Calculated properties

- trigonal Sn$_3$Ag$_2$Au$_3$Pd$_4$ in #164, (11-20) biaxial strain, ε = +1.2%: DFT-PBEsol volume 17.3 Å³/atom
- trigonal GaCuS$_2$ in #156: PBE+U volume 19.6 Å³/atom; vs measured: GaCuS2 (I-42d): volume 18.75 Å³/atom (diffraction)
- cubic SnI$_4$ in #215: rev-vdW-DF2 volume 44.7 Å³/atom; vs measured: SnI4 (Pa-3): volume 46.07 Å³/atom (diffraction)
- orthorhombic Al$_9$HfTaTi in #42: revTPSS volume 16.0 Å³/atom
- tetragonal Cr$_2$Rb$_3$CsF$_{12}$ in #115: PBE+U volume 19.3 Å³/atom
- trigonal InScN$_2$ in #164: MACE-MPA-0 (machine-learned potential) volume 12.3 Å³/atom
- trigonal ZnSnSeTe in #156: DFT-PBE volume 33.9 Å³/atom
- cubic ScPb2TaO6 in Fm-3m: MACE-MPA-0 (machine-learned potential) volume 13.9 Å³/atom
- monoclinic ZrGe$_3$Si$_2$N$_8$ in #5: PET-MAD-S 1.6 (machine-learned potential) volume 11.2 Å³/atom
- fcc Fe in Fm-3m: DFT-PBE (remark: not the ground state) volume 10.7 Å³/atom; vs measured: volume 11.89 Å³/atom (diffraction)
- trigonal SnGe$_7$C$_4$ in #156: PET-MAD-S 1.6 (machine-learned potential) volume 15.9 Å³/atom
- orthorhombic SnGaAg$_2$Cu$_4$ in #38, (010) biaxial strain, ε = +1%: DFT-PBEsol volume 14.5 Å³/atom
- monoclinic Ag$_6$STeCl$_2$ in #5: DFT-PBE volume 24.6 Å³/atom
- trigonal GeSi$_3$O$_8$ in #150: MACE-MPA-0 (machine-learned potential) volume 16.8 Å³/atom
- monoclinic Ga$_3$InAs$_3$Sb in #8: DFT-PBEsol volume 25.6 Å³/atom
- anti-CdI2-type Ta$_2$C, (0001) biaxial strain, ε = -1%: DFT-PBEsol volume 13.4 Å³/atom; vs measured: unstrained Ta2C (P-3m1): volume 13.77 Å³/atom (293 K, diffraction)
- AgAl in R-3m, started as R-3m: PET-MAD-S 1.6 (machine-learned potential) volume 16.6 Å³/atom; vs measured: volume 17.18 Å³/atom (diffraction)
- hexagonal MgS in #186: TPSS volume 23.0 Å³/atom; vs measured: MgS (Fm-3m): volume 17.61 Å³/atom (diffraction)
- rock-salt SrS in #225: DFT-PBE volume 28.2 Å³/atom; vs measured: volume 27.14 Å³/atom (diffraction)
- luzonite Ga3AlAs4 in P-43m, +1.2% biaxial strain in the (001) plane: PET-OMAD-S (machine-learned potential) volume 23.1 Å³/atom
- Y2Sc2AlN5 in R3m: DFT-PBEsol volume 11.8 Å³/atom
- NiAs-type VP: PET-OMat-S (machine-learned potential) volume 13.3 Å³/atom; vs measured: volume 13.62 Å³/atom (diffraction)
- beta-V$_2$N: MACE-MPA-0 (machine-learned potential) volume 10.6 Å³/atom
- orthorhombic Nb$_5$HfN$_6$ in #65: PET-OMAD-S (machine-learned potential) volume 10.7 Å³/atom
- trigonal VHf$_2$CN$_2$ in #164: SevenNet-0 (machine-learned potential) volume 11.1 Å³/atom
- cubic BiCa$_6$SiN$_2$ in #225: SCAN volume 22.6 Å³/atom
- orthorhombic PtCoB in #46: MACE-MPA-0 (machine-learned potential) volume 10.6 Å³/atom
- Sn4S3Se in Cmmm, +1.5% biaxial strain in the (001) plane: DFT (LDA) volume 24.2 Å³/atom
- Ni2GeSi in P21/m: PW91 volume 13.1 Å³/atom
- Fe2HfBaSi2 in P4mm, -1.6% (100) biaxial strain: DFT-PBE volume 20.0 Å³/atom
- trigonal HgCd$_5$S$_5$Se in #156, at p = 0.5 GPa: DFT-PBE volume 26.5 Å³/atom
- 1T-HfSe2 in P-3m1: PBE+D3(BJ) volume 24.3 Å³/atom